Calculated properties

monoclinic YTaCl₈ [P2, monoclinic]
functional: PBE+D3(BJ)
density: 3.290 g/cm³
mean distance to the nearest neighbour: 2.388 Å
lattice constant a: 6.238 Å
lattice constant b: 7.424 Å
lattice constant c: 6.250 Å
β of the conventional cell: 105.2 °

Li$_3$SbO$_4$ [Pmn2$_1$, No. 31]
functional: DFT-PBE
density: 3.631 g/cm³
mean distance to the nearest neighbour: 1.938 Å
lattice constant a: 6.528 Å
lattice constant b: 5.633 Å
lattice constant c: 5.139 Å
mean distance from the Sb site to its 4 nearest neighbours: 1.912 Å

Bi3Te2Se [P-3m1]
functional: PBE+D3(BJ)
formation energy: -0.22 eV/atom

Sb$_2$Te$_2$Se, atomically thin sheet, +1% biaxial strain in its plane
functional: DFT-PBEsol
ionization potential: 5.03 eV

Li$_2$Mg$_2$NP [R3m, No. 160]
functional: r²SCAN+rVV10
remark: doubtful: it includes the strain energy of another functional's geometry
formation energy: -0.74 eV/atom

TiAlN$_2$ [P$\bar{4}$m2, No. 115]
functional: SevenNet-l3i5 (machine-learned potential)
elastic constant C44: 80.75 GPa
Poisson's ratio (Hill average): 0.349
longitudinal speed of sound in a polycrystal: 8.909 km/s
transverse speed of sound in a polycrystal: 4.292 km/s
elastic Debye temperature: 636.2 K

SrTi$_2$Mn$_2$O$_9$ [Pmmn, No. 59]
functional: PBE+U
volume: 12.0 Å³/atom

W$_5$Co [Cmmm, No. 65], at 7.5 GPa
functional: DFT (LDA)
density of states within about 0.2 eV of the Fermi level: 0.967 states/eV per atom
spin polarisation near the Fermi level: -16.75 %
largest spin moment on one atom: 0.943 μB

ScGaAl2N4 [Pm], +3% biaxial strain in the (010) plane
functional: revPBE
calculated band gap: 2.88 eV

ordered W$_{0.5}$Mo$_{0.5}$ [Cmmm, No. 65]
functional: revPBE
formation energy: -0.01 eV/atom

CdSiMoO$_6$ [P312, No. 149]
functional: DFT (LDA)
electron effective mass: 1.07 m_e

Sc3In2Al3N8 [C2/m], C2/m order with 33% unlike pairs
functional: DFT (LDA)
calculated smallest direct gap: 1.542 eV

Sc2Ge2Te5 [P-3m1], -2% biaxial strain in the (0001) plane
functional: DFT (LDA)
lowest optical phonon at the zone centre (negative if imaginary): 39.48 cm⁻¹

cubic BaZrO$_3$ [Pm$\bar{3}$m, No. 221]
functional: DFT-PBE
volume: 15.2 Å³/atom
observed: volume 14.73 Å³/atom (diffraction)

FeIr$_3$Sn$_4$ [R3, No. 146]
functional: DFT-PBE
remark: not the ground state
calculated band gap: 0.00 eV

RuPb$_2$TaO$_6$ [Fm$\bar{3}$m, No. 225]
functional: DFT-PBE
magnetic moment: 0.10 μB/atom

HfZr2GeO8 [P-4m2]
functional: DFT-PBE
lattice constant a: 3.549 Å
lattice constant c: 10.73 Å
density: 6.903 g/cm³
mean distance to the nearest neighbour: 2.018 Å
shortest distance from O to its first shell of neighbours: 1.979 Å
longest distance from O to its first shell of neighbours: 2.039 Å

NaZn$_2$Ge$_2$ [I4/mmm, No. 139], +1% uniaxial strain along [001]
functional: DFT-PBEsol
calculated band gap: 0.00 eV

theta-Al$_2$O$_3$
functional: optB88-vdW
hole mass (harmonic mean over directions): 3.972 m_e

h-BN [P63/mmc], +1.5% shear strain between [11-20] and [1-100]
functional: non-SCC DFTB+LJ (tight binding)
electron effective mass: 0.57 m_e

wurtzite CuI [P63mc], +2% uniaxial strain along [0001]
functional: DFT (LDA)
volume: 25.5 Å³/atom
observed: unstrained CuI (P63mc): volume 28.51 Å³/atom (diffraction)

Hf2MoN3 [P-3m1]
functional: WC
volume: 11.0 Å³/atom

CuSnP$_2$ [I$\bar{4}$2d, No. 122]
functional: MACE-MPA-0 (machine-learned potential)
elastic constant C44: 29.52 GPa
Poisson's ratio (Hill average): 0.335
longitudinal speed of sound in a polycrystal: 4.475 km/s
transverse speed of sound in a polycrystal: 2.228 km/s
elastic Debye temperature: 266.2 K

AlCu2GaO4 [P-3m1]
functional: DFT-PBEsol
bulk modulus: 174 GPa

TaVS$_5$ [I4mm, No. 107]
functional: PW91
density of states within about 0.2 eV of the Fermi level: 0.600 states/eV per atom

TiTaAl$_4$ [Amm2, No. 38]
functional: PET-MAD-S 1.6 (machine-learned potential)
lowest optical phonon at the zone centre (negative if imaginary): 166.6 cm⁻¹

Mn$_2$CoAuSb$_2$ [R3m, No. 160]
functional: PET-OMat-S (machine-learned potential)
remark: without LO-TO splitting
highest zone-center phonon: 240 cm-1

thortveitite-type In$_2$Si$_2$O$_7$, -1% biaxial strain in the (001) plane
functional: DFT-PBEsol
longest distance from Si to its first shell of neighbours: 1.645 Å
strain normal to the (001) plane: 1.107 %

CoPtGeSi [P2$_1$, No. 4]
functional: DFT-PBE
remark: doubtful
mean distance to the nearest neighbour: 2.370 Å

CsCl-type PtMn
functional: MACE-MPA-0 (machine-learned potential)
remark: not the ground state
elastic constant C11: 174.5 GPa
elastic constant C12: 208.3 GPa
elastic constant C44: 114.3 GPa

PbSnCl$_6$ [R3, No. 146]
functional: hybrid DFT (HSE06)
calculated smallest direct gap: 3.803 eV

MgZn$_5$O$_6$ [P3m1, No. 156], +2% uniaxial strain along [1-100]
functional: DFT-PBEsol
calculated smallest direct gap: 0.937 eV